Calculated properties

At the optB88-vdW level, Ni1 Pt1 Ru2 in P3m1 (-1% biaxial strain in the (0001) plane) shows a V/N of 13.6 Å³ per atom.

In experiments on unstrained Te (P3121), the volume is 33.99 Å³/atom (diffraction). At the DFT (LDA) level, trigonal tellurium (-1% uniaxial strain along [1-100]) shows a V/N of 31.2 Å³ per atom.